According to SevenNet-l3i5+D3(BJ) (machine-learned potential), Cd4 Sn1 Te5 (#160) has an atomic volume of 36 Å^3/atom.
According to PET-OMat-S (machine-learned potential), Ga1 Mo1 Pt1 (#65) (+1% uniaxial strain along [100]) has an atomic volume of 16 Å^3/atom.
At the WC level, cubic Nb3Sn shows an atomic volume of 18 Å^3/atom. In experiments on Nb3Sn (Pm-3n), the volume is 18.33 Å³/atom (diffraction).
According to DFT-PBEsol, Cu2 Ir1 Ni1 (#12) has an atomic volume of 12 Å^3/atom.
At the DFT (r2SCAN) level, HfNb2Sn (P21/m) shows an atomic volume of 20 Å^3/atom.
At the DFT (r2SCAN) level, Ir1 La8 Ru1 Zn6 (#65) (at 1 GPa) shows an atomic volume of 25 Å^3/atom.
According to DFT-PBEsol, Ca1 Ru1 Si3 (#65) has an atomic volume of 18 Å^3/atom.
According to SevenNet-0 (machine-learned potential), ScCo2C (P6222) has an atomic volume of 12 Å^3/atom.
According to DFT-PBEsol, InAg2Sn4 (C2/m) has an atomic volume of 24 Å^3/atom.
At the DFT-PBEsol level, Ni5CuGa4 (P4/mmm) shows an atomic volume of 12 Å^3/atom.
According to GFN1-xTB (tight binding), Be4 Cd1 Te5 (#156) has an atomic volume of 24 Å^3/atom.
According to DFT (r2SCAN), Cu2ZnSiSSe3 (P1) has an atomic volume of 20 Å^3/atom.
According to DFT-PBEsol, N1 Sn1 Y2 (#194) has an atomic volume of 20 Å^3/atom.
According to PET-OMat-S (machine-learned potential), CoTiRhSe4 (Cm) has an atomic volume of 18 Å^3/atom.
At the DFT (r2SCAN) level, Co2 Fe1 Ni6 (#12) shows an atomic volume of 11 Å^3/atom.
At the DFT (r2SCAN) level, InGa6As7 (R3m) shows an atomic volume of 24 Å^3/atom.
According to PET-OMat-S (machine-learned potential), CaPb2Te3 (Immm) (-1% uniaxial strain along [010]) has an atomic volume of 34 Å^3/atom.
At the DFT-PBEsol level, Cr1 F6 Pb1 (#148) shows an atomic volume of 15 Å^3/atom.
At the r2SCAN+D3(BJ) level, β-GaSe (+1% uniaxial strain along [11-20]) shows an atomic volume of 25 Å^3/atom. In the lab, unstrained GaSe (P63/mmc) shows a volume of 24.13 Å³/atom (diffraction).
According to MEAM (force field), Cu7 Pd3 (#12) (+2.4% uniaxial strain along [001]) has an atomic volume of 12 Å^3/atom.
At the PET-OMat-S (machine-learned potential) level, Ir5 P5 Ta4 (#82) (at 4 GPa) shows an atomic volume of 18 Å^3/atom.
According to DFT (r2SCAN), Cu1 P1 Pt5 (#123) (+0.75% biaxial strain in the (001) plane) has an atomic volume of 15 Å^3/atom.
According to HSE06+D3, Cl6 Mo1 (#162) has an atomic volume of 27 Å^3/atom.
According to SOGGA, Al4 Mo3 (#139) has an atomic volume of 15 Å^3/atom.